DFT results

## Mn3Fe2Ni5 (P4/mmm), -0.75% biaxial strain in the (001) plane
GGA-PBE results
volume per atom: 12.0 Å^3/atom

## GeSiO4 (C2, no. 5), (001) in-plane biaxial strain of -1%
GGA-PBEsol results
volume per atom: 15.3 Å^3/atom

## boron nitride (P-6m2, no. 187)
non-SCC DFTB (tight binding) results
volume per atom: 7.7 Å^3/atom
measured: BN (F-43m): volume = 5.91 Å³/atom (diffraction)

## CoNi3Ge2Si2 (Pmm2, no. 25), -2.4% [010] uniaxial strain
r²SCAN results
volume per atom: 12.0 Å^3/atom